formula	space group	case	functional	remark	result	observed
cubic LiWO$_3$	Pm$\bar{3}$m, cubic	-	LDA	-	cell volume per atom 11.2 Å³/atom	-
V$_2$CO	R$\bar{3}$m, rhombohedral	-	PBEsol	-	total DOS at the Fermi energy 0.514 states/eV per atom; average band velocity magnitude at E$_F$ 4.250 10⁵ m/s	-
YTaO$_4$ (yttrium tantalate)	P2$_1$, monoclinic	+2.4% biaxial strain in (001), no Poisson relaxation	PBEsol	-	calculated E$_g$ (direct) 3.252 eV	unstrained YTaO4 (C2/c): band gap 5.0 eV (transmittance)
Ti$_2$TaAlC$_2$	P6$_3$/mmc, hexagonal	-	PBEsol	-	lattice parameter a 3.089 Å; cell length c 18.51 Å; density 7.114 g/cm^3; mean NN distance 2.233 Å; shortest center-to-vertex distance in the C coordination polyhedron 2.080 Å; d$_{max}$ from C to its first coordination shell 2.224 Å	-
defect chalcopyrite CdAl2Te4	I-4	-	PBE	-	cell volume per atom 33.7 Å³/atom	-
Pt4Si3Ge	Pm	-3% biaxial strain in the (001) plane	r2SCAN	-	cell volume per atom 15.0 Å³/atom	-
GeSi3	R3m	at 1 GPa	HSE06@PBE	-	calculated E$_g$ (direct) 1.706 eV	-
C$_3$Si	P3m1, trigonal	-	PBEsol	-	cell volume per atom 8.1 Å³/atom	-
Hf2GeSiO8	Pm	-	PET-OMat-S (machine-learned potential)	-	cell volume per atom 10.8 Å³/atom	-
inverse perovskite La$_3$InN	-	-	PBE	without LO-TO splitting	highest-frequency Γ mode without LO–TO splitting 291 cm⁻¹	-
RuCoGeAl	P4mm, tetragonal	-	optB88-vdW	-	density of states within about 0.2 eV of the Fermi energy 0.406 states/eV per atom; average band velocity magnitude at E$_F$ 3.749 10⁵ m/s; spin polarisation of the electronic states near the Fermi level 3.10 %; maximum atom-resolved spin moment 0.378 μB	-
α-sodium hydroxide	-	-	PBE	doubtful	b-axis length 11.47 Å	b = 11.378 Å (294 K, X-ray diffraction, on the paper's own axes)